Calculated properties

According to MS1, tetragonal silicon disulfide (at 6 GPa) has an atomic volume of 19.6 Å^3/atom. When SiS2 (I-42d) at ambient pressure is measured, the volume is 21.34 Å³/atom (diffraction).
According to HSE, D03 triiron silicide has a magnetic moment per atom of 2.07 μ_B/atom. When Fe3Si (Fm-3m) is measured, the saturation moment per atom is 1.15 μB (D0_3, polycrystal, 300 K, MPMS magnetometry).